{"formula": "cubic KTaO3", "case": "shear strain of +1.2% between the [001] and [110] directions", "xc": "HSEsol", "frequency of the lowest Γ-point optical mode (negative values denote imaginary frequencies) [cm⁻¹]": 74.07}
{"formula": "GaB4P4Sb", "sg": "Imm2, orthorhombic", "xc": "PET-OMAD-S (machine-learned potential)", "Debye temperature from elastic constants [K]": 614.8}
{"formula": "alpha′-Ag3In", "case": "shear strain of +3.38% between the [001] and [110] directions", "xc": "r²SCAN-L", "remark": "doubtful", "energy difference ΔE with respect to the unstrained lattice [meV per atom]": 0.582}
{"formula": "NiPdIn4", "sg": "P4/mmm", "xc": "rMS-RPBEl", "enthalpy of formation [eV per atom]": -0.28}
{"formula": "MgLa2Zn", "sg": "P4/mmm, tetragonal", "xc": "DFT-r2SCAN", "remark": "without LO-TO splitting", "highest-frequency Γ mode without LO–TO splitting [cm⁻¹]": 190}
{"formula": "Cu2MnGeSe4", "sg": "I-42m", "xc": "vdW-DF2", "enthalpy of formation [eV per atom]": -0.33}
{"formula": "Co4Al3Sn", "sg": "P4/mmm, tetragonal", "case": "lattice parameters set to Co4Al3Ge values", "xc": "DFT-PBEsol", "frequency of the lowest Γ-point optical mode (negative values denote imaginary frequencies) [cm⁻¹]": 114.5}
{"formula": "CuCdAlS3", "sg": "Cm, monoclinic", "case": "(001) plane strained biaxially by -2%", "xc": "MACE-MPA-0 (machine-learned potential)", "frequency of the lowest Γ-point optical mode (negative values denote imaginary frequencies) [cm⁻¹]": 54.68}
{"formula": "Sn7Se4Te3", "sg": "R3m, rhombohedral", "xc": "MACE-MPA-0 (machine-learned potential)", "C44 [GPa]": 33.77, "Poisson's ratio (Voigt–Reuss–Hill average)": 0.293, "polycrystalline longitudinal sound velocity [km/s]": 3.375, "transverse elastic wave velocity in the polycrystal [km/s]": 1.825, "Debye temperature from elastic constants [K]": 195.8}
{"formula": "Cd4Zn2SeS3Te2", "sg": "C2, monoclinic", "case": "(001) plane strained biaxially by -1.5%", "xc": "DFT-r2SCAN", "frequency of the lowest Γ-point optical mode (negative values denote imaginary frequencies) [cm⁻¹]": 34.82}
{"formula": "Nb5Mo", "sg": "Cmmm, orthorhombic", "xc": "SevenNet-0 (machine-learned potential)", "enthalpy of formation [eV per atom]": -0.09}
{"formula": "TaGeP", "sg": "P4/nmm, tetragonal", "xc": "DFT-PBEsol", "atomic volume [Å³ per atom]": 15.6}
{"formula": "Cd2HgBe2S5", "sg": "R3m, rhombohedral", "xc": "DFT-r2SCAN", "calculated band gap Eg [eV]": 1.39}
{"formula": "BaSrZnAg", "sg": "F-43m", "xc": "HISS", "frequency of the lowest Γ-point optical mode (negative values denote imaginary frequencies) [cm⁻¹]": 50.05}
{"formula": "Ga3Al2Bi3Sb2", "sg": "C2", "xc": "DFT (LDA)", "enthalpy of formation [eV per atom]": -0.06}
{"formula": "FeCuP", "sg": "P4/nmm, tetragonal", "xc": "DFT-PBEsol", "enthalpy of formation [eV per atom]": -0.40}
{"formula": "Ag2B2SeTe3", "sg": "C2, monoclinic", "xc": "HISS", "calculated band gap Eg [eV]": 2.07}
{"formula": "CsRbTe", "sg": "P4/nmm, tetragonal", "case": "(001) plane strained biaxially by -1.5%", "xc": "PBEsol+D3(BJ)-ATM", "static dielectric constant": 5.7}
{"formula": "ZrW2Mo5", "sg": "I4/mmm, tetragonal", "case": "lattice parameters set to TaW2Mo5 values", "xc": "optB88-vdW", "calculated band gap Eg [eV]": 0.00}
{"formula": "wolframite-type MgWO4", "sg": "P2/c", "case": "+3.38% shear strain between [100] and [010]", "xc": "DFT-r2SCAN", "energy difference ΔE with respect to the unstrained lattice [meV per atom]": 1.730, "shear stress [GPa]": 1.526}
{"formula": "SrRh2Zn", "sg": "R-3m", "xc": "DFT-PBEsol", "enthalpy of formation [eV per atom]": -0.24}
{"formula": "Nb2Ag", "sg": "Fmmm", "case": "on the lattice of Nb2Cu", "xc": "DFT-PBEsol", "DOS within ~0.2 eV of EF [states/eV per atom]": 0.607, "⟨vF⟩ [10⁵ m/s]": 5.225}
{"formula": "α-Bi2Se3", "case": "under uniaxial strain of -1.2% in the [11-20] direction", "measured": "unstrained Bi2Se3 (rhombohedral, R-3m): band gap = 0.3 eV (single crystal)", "xc": "DFT (LDA)", "calculated band gap Eg [eV]": 0.00}
{"formula": "Mn2CoZn", "sg": "P4mm, tetragonal", "case": "at p = 5 GPa", "xc": "PBEsol+SOC", "net magnetization [Bohr magnetons per atom]": 1.54}
{"formula": "Al2CO", "sg": "R-3m, rhombohedral", "xc": "WC", "enthalpy of formation [eV per atom]": -1.30}
{"formula": "F", "sg": "C2/m", "xc": "r²SCAN+D3(BJ)", "interaxial angle β in the conventional cell [degrees]": 117.5}
{"formula": "B19 TiAu", "case": "(001) plane strained biaxially by +1.5%", "measured": "unstrained TiAu (Pm-3m): volume = 17.23 Å³/atom (diffraction)", "xc": "PET-OMat-S (machine-learned potential)", "atomic volume [Å³ per atom]": 17.4}
{"formula": "LaFe2C2", "sg": "I4/mmm, tetragonal", "xc": "DFT-r2SCAN", "cell length a [Å]": 3.440, "c lattice constant [Å]": 10.41, "ρ [g/cm³]": 7.403, "average nearest-neighbour interatomic distance [Å]": 2.135, "shortest C nearest-neighbour distance [Å]": 1.919, "longest center-to-vertex distance in the C coordination polyhedron [Å]": 1.919}
{"formula": "HfVF6", "sg": "Fm-3m", "case": "on the lattice of HfNbF6", "xc": "DFT-r2SCAN", "highest spin moment of any atom [Bohr magnetons]": 2.486}
{"formula": "Sm2O2S", "sg": "P-3m1", "xc": "MACE-MPA-0 (machine-learned potential)", "frequency of the lowest Γ-point optical mode (negative values denote imaginary frequencies) [cm⁻¹]": 97.71}
{"formula": "Ba2Zn4AlGaGe2", "sg": "Amm2, orthorhombic", "xc": "DFT-r2SCAN", "DOS within ~0.2 eV of EF [states/eV per atom]": 0.344}
{"formula": "Cu3NbSe3Te", "sg": "R3m, rhombohedral", "xc": "mBJ", "direction-averaged hole mass mh (harmonic mean) [m0]": 0.649}